Compound	Symmetry	Case	observed	Theory	Remark	Result
BeSe	F-43m	inclusion of four hexagonally stacked layers on (111), both faces together, repeated every 57 Å	-	HSE06 on r2SCAN geometries	not checked against measurements	calculated Eg without the fault 3.487 eV
polar orthorhombic ZrO₂ (space group Pca2_1) with 6.25% of the cations replaced by Y and 6.25% by Ta	-	on a (001) polar-phase template at -2% epitaxial strain, in its own energetically favored orientation, one Zr₂₈Y₂Ta₂O₆₄ quasirandom configuration	-	DFT (PBEsol)	not checked against measurements	calculated Eg (counting any defect levels) 3.63 eV
aqueous C3H6NO2S⁻	-	singlet, protonated at thiol S; ligand, in any protonation state: L-cysteinate	-	B3LYP-D4/C-PCM with no outer waters	-	N–H bond length of the H with the most positive partial charge 1.022 Å; ZPE correction 247.7 kJ/mol
the aqueous cleavage of the Si-Si bond of SiH2(OH)-SiH2PH2 (a cluster model of phosphorus-doped silicon) by HF	-	3 further explicit waters, etchant at 1 mol/L, associative path	-	ωB97M-V/SMD//B3LYP-D4	this method missed its lab check	electronic energy of the reactant complex relative to the isolated reactants -28.2 kJ/mol; relative electronic energy of TS1 (Si–F formation and H transfer, separated reactants set to zero) 2.2 kJ/mol; electronic energy of the intermediate (IM, adduct) relative to the separated-reactant asymptote -8.9 kJ/mol; electronic energy of the second transition state relative to the separated reactants (Si-Si breaks and 2 H transfers) 27.4 kJ/mol; product complex (PC) electronic energy relative to infinitely separated reactants -145.0 kJ/mol
fragmentation of surface-bound Al(N(CH₃)₂)(Cp) into the adsorbates Al(Cp) and N(CH₃)₂ on RhAl(110) terminated by aluminum and rhodium	-	-	-	rev-vdW-DF2	this method missed its lab check	barrier height from the adsorbed reactant to the transition state 0.58 eV
ZnO	-	phosphorus dopant on an oxygen site (PO), charge state -1	-	r2SCAN meta-GGA	such values missed their lab check	initial-state contribution to the O 1s XPS binding-energy shift from the pristine crystal, averaged over 3 atoms 3.3 Å from the defect centre -0.50 eV; mean O 1s BE shift vs. defect-free bulk in the initial-state approximation (3 atoms 3.4 Å from the defect centre, lower-valued of 2 groups at this distance) -0.51 eV; initial-state ΔEB(O 1s) w.r.t. perfect crystal (avg. of 4 atoms at r = 3.4 Å from defect center, higher-valued of 2 site types at this r) -0.45 eV
Ta₂Co	I4/mcm, No. 140	-	a = 6.116, c = 4.969 Å (diffraction)	r2SCAN meta-GGA	-	cell parameter a 6.080 Å; c-axis lattice parameter 4.966 Å
α-AlF₃(011̄2) at the pentacoordinated surface site	-	reaction Al(hfac)3* → Al vacancy + Al(hfac)3(g) at a top Al atom (originally bonded to 5 F), surface unit cell of 1.92 nm²	-	r2SCAN+rVV10	not checked against measurements; a state may be metastable	E_des of the etch product 3.52 eV
amorphous In-Ga-Zn oxide (In:Ga:Zn = 2:1:1)	-	O atom (bonded to 1 In and 3 Zn; 3.74 Å from the defect) at an O vacancy (charge 0; the missing O was bonded to 2 In and 1 Ga; nearest metals Ga at 1.6 Å, In at 1.7 Å, In at 2.2 Å, Zn at 3.8 Å and In at 3.9 Å)	-	LAK on r2SCAN geometries	such values missed their lab check; a learned potential made the glass	¹⁷O quadrupolar coupling constant C_Q 4.21 MHz
aqueous [MoCl₅(H₂O)] complex	-	octahedral, S = 1/2	-	ωB97M-V/SMD//B3LYP-D4 with no outer waters	-	HOMO eigenvalue -10.129 eV; lowest virtual orbital energy εL (possibly a diffuse state) -3.371 eV; solvation energy from a continuum solvent model -51.1 kJ/mol; dipole moment 7.00 D
zinc-blende Si₀.₅Ge₀.₅	-	phosphorus dopant on a silicon site complexed with a boron dopant on a germanium site (PSi–BGe), atomically ordered alloy, global-minimum geometry for each charge state q	-	DD-r2SCAN	not checked against measurements	triply degenerate eigenvalue of the elastic dipole tensor (q = 0, > 0 for dilatation of the crystal) -12.5 eV
the gas-phase reaction SeF2 + NH3 → SeF(NH2) + HF	-	-	-	ωB97M-V//PBE0-D3(BJ)	not checked against measurements	reaction enthalpy ΔHr at T = 298 K -49.0 kJ/mol; free energy change ΔG for the reaction at 298 K, 1 bar -47 kJ/mol; free energy change ΔG for the reaction at 500 K, 1 bar -46 kJ/mol; free energy change ΔG for the reaction at 700 K, 1 bar -46 kJ/mol